At the r²SCAN level, monoclinic copper diarsenate (C2/m) (uniaxially strained by -0.8% along [001]) shows a distance from copper to the furthest atom in its first coordination sphere of 1.982 Å and a mean ε_trans of 0.260 %.
According to HSE06, TiIrRhAl (I-4m2) (on the lattice of TiIrRhGa) has a calculated band-gap energy of 0.00 eV.
At the r²SCAN level, rhombohedral MgPb₅Se₆ (R32) shows a crystallographic density Dx of 6.230 g/cm3, a ⟨dNN⟩ of 2.865 Å, a cell length a of 8.795 Å, a unit cell dimension c of 18.31 Å and a mean distance between the lead site and the 4 closest atoms of 3.008 Å.
According to r²SCAN, tetragonal germanium oxide (I4/m) has an average volume per atom of 11.4 Å³/atom. In the lab, GeO2 (P42/mnm) shows a volume of 9.21 Å³/atom (diffraction).